{"compound": "cubic Au4In7Sn", "space_group": "P-43m, no. 215", "system": "substitutional Hg on the In site (Hg_In) (site 1 of 3), 1 of 14 replaced", "method": "DFT (PBE)", "mean density of states in a window of roughly ±0.4 eV centred on E_F [states/eV per atom]": 0.352}
{"compound": "hexagonal WN", "space_group": "P6_3mc, no. 186", "system": "(10-10) surface, 5.0-Å-thick slab", "method": "RPBE", "remark": "doubtful", "mean density of states in a window of roughly ±0.4 eV centred on E_F [states/eV per atom]": 0.796}
{"compound": "orthorhombic CoNi3Si8", "space_group": "Pmmm, no. 47", "system": "neutral Si vacancy (V_Si) (next to 2 Co, 2 Ni and 6 Si), 24-site supercell", "method": "DFT (PBE)", "mean density of states in a window of roughly ±0.4 eV centred on E_F [states/eV per atom]": 0.267}
{"compound": "monoclinic Sn2Si3C2Ge3", "space_group": "Cm, no. 8", "system": "substitutional In on the Sn site (In_Sn) (3-fold site), 1 of 6 replaced", "method": "DFT (LDA)", "mean density of states in a window of roughly ±0.4 eV centred on E_F [states/eV per atom]": 0.158}
{"compound": "hexagonal TaSiC2", "space_group": "P6_3mc, no. 186", "system": "neutral Ta vacancy (V_Ta), 32-site supercell", "method": "DFT (PBEsol)", "mean density of states in a window of roughly ±0.4 eV centred on E_F [states/eV per atom]": 0.270}
{"compound": "Hf3SSe2Te3", "system": "sheet", "method": "DFT (PBEsol)", "remark": "doubtful", "mean density of states in a window of roughly ±0.4 eV centred on E_F [states/eV per atom]": 0.186}
{"compound": "WMoN2", "space_group": "P3m1", "method": "DFT (LDA)", "mean density of states in a window of roughly ±0.4 eV centred on E_F [states/eV per atom]": 0.648}
{"compound": "Sr2TiRuO6", "space_group": "I4/m", "system": "F substituting for O (6-fold site), 8.33% F", "method": "DFT (PBEsol)", "mean density of states in a window of roughly ±0.4 eV centred on E_F [states/eV per atom]": 0.310, "spin polarisation near the Fermi level [%]": -47.95, "total magnetization of the cell [μ_B]": 2.947, "largest local spin magnetic moment μ_spin [μ_B]": 1.191}
{"compound": "tetragonal Pd8In2Se", "space_group": "P4/mmm, no. 123", "method": "PW91", "mean density of states in a window of roughly ±0.4 eV centred on E_F [states/eV per atom]": 0.348}
{"compound": "tetragonal Zr3CN2", "space_group": "I4/mmm, no. 139", "method": "DFT (r2SCAN)", "mean density of states in a window of roughly ±0.4 eV centred on E_F [states/eV per atom]": 0.243}
{"compound": "Nb2CN", "space_group": "P-3m1", "system": "neutral Nb vacancy, 36-atom cell", "method": "revPBE", "mean density of states in a window of roughly ±0.4 eV centred on E_F [states/eV per atom]": 0.368}
{"compound": "cubic RhTe2", "space_group": "Pa-3, no. 205", "method": "DFT (PBEsol)", "mean density of states in a window of roughly ±0.4 eV centred on E_F [states/eV per atom]": 0.621}
{"compound": "ε-Ag3Sn", "space_group": "Pmmn", "system": "Zn substituting for Ag (site 1 of 2), 1 in 24", "method": "DFT (r2SCAN)", "mean density of states in a window of roughly ±0.4 eV centred on E_F [states/eV per atom]": 0.260}
{"compound": "trigonal MoSi3C4", "space_group": "P3m1, no. 156", "system": "neutral Mo vacancy (V_Mo), 32-site supercell", "method": "DFT (LDA)", "remark": "doubtful: the average over energy may be far from the value at the Fermi level itself, and can even change the other way", "mean density of states in a window of roughly ±0.4 eV centred on E_F [states/eV per atom]": 0.204}
{"compound": "trigonal ZrTi2N3", "space_group": "P-3m1, no. 164", "system": "neutral B interstitial (B_i), 24-site supercell", "method": "DFT (LDA)", "mean density of states in a window of roughly ±0.4 eV centred on E_F [states/eV per atom]": 0.373}
{"compound": "VO2(R)", "system": "substitutional Cl on the O site (Cl_O), 1 of 16 replaced", "method": "PBE+rVV10L", "mean density of states in a window of roughly ±0.4 eV centred on E_F [states/eV per atom]": 0.501, "spin polarisation near the Fermi level [%]": 65.02, "total magnetization of the cell [μ_B]": 7.031, "largest local spin magnetic moment μ_spin [μ_B]": 1.246}
{"compound": "tetragonal Zr2Ir", "space_group": "I4/mcm, no. 140", "method": "DFT (PBE)", "mean density of states in a window of roughly ±0.4 eV centred on E_F [states/eV per atom]": 1.102}
{"compound": "orthorhombic SrRuO3", "space_group": "Imma, no. 74", "method": "r2SCAN+D3(BJ)-ATM", "mean density of states in a window of roughly ±0.4 eV centred on E_F [states/eV per atom]": 0.287, "spin polarisation near the Fermi level [%]": -87.08, "largest local spin magnetic moment μ_spin [μ_B]": 1.125, "observed": "SrRuO3 (Pnma): ordered moment = 1.4 μB (for Ru, neutron powder diffraction)"}
{"compound": "rhombohedral Ge4Si3C", "space_group": "R3m, no. 160", "system": "substitutional Sn on the Si site (Sn_Si) (site 1 of 3), 1 of 12 replaced", "method": "GFN1-xTB (tight binding)", "mean density of states in a window of roughly ±0.4 eV centred on E_F [states/eV per atom]": 0.332}
{"compound": "orthorhombic TiWTa4Al18", "space_group": "Cmmm, no. 65", "method": "DFT (PBEsol)", "mean density of states in a window of roughly ±0.4 eV centred on E_F [states/eV per atom]": 0.230}
{"compound": "skutterudite CoP3", "system": "substitutional Cu on the Co site (Cu_Co), 1 of 8 replaced", "method": "DFT (PBEsol)", "mean density of states in a window of roughly ±0.4 eV centred on E_F [states/eV per atom]": 0.205}
{"compound": "CsCl-type ThAs", "method": "r2SCAN+D4", "mean density of states in a window of roughly ±0.4 eV centred on E_F [states/eV per atom]": 0.690}
{"compound": "LaCo2Ge", "space_group": "R-3m", "method": "DFT (LDA)", "mean density of states in a window of roughly ±0.4 eV centred on E_F [states/eV per atom]": 0.962}
{"compound": "CaMg2", "space_group": "P63/mmc", "system": "neutral Mg vacancy (12-fold site), 36-atom cell", "method": "DFT (PBEsol)", "mean density of states in a window of roughly ±0.4 eV centred on E_F [states/eV per atom]": 0.674}